Computed values

| formula | symmetry | case | method | remark | volume per atom [Å³/atom] | experimental value |
|---|---|---|---|---|---|---|
| B3Ir2 | C2/m | -0.75% strain applied along the [001] axis | PET-OMAD-S (machine-learned potential) | - | 9.8 | - |
| AgTe2V | R-3m | - | PET-OMat-S (machine-learned potential) | not the ground state | 24.2 | - |
| TaW | Cmme | - | EAM (force field) | - | 16.8 | - |
| rock salt CdS | Fm-3m | - | DFT-PBE | - | 20.9 | CdS (F-43m): volume = 24.81 Å³/atom (diffraction) |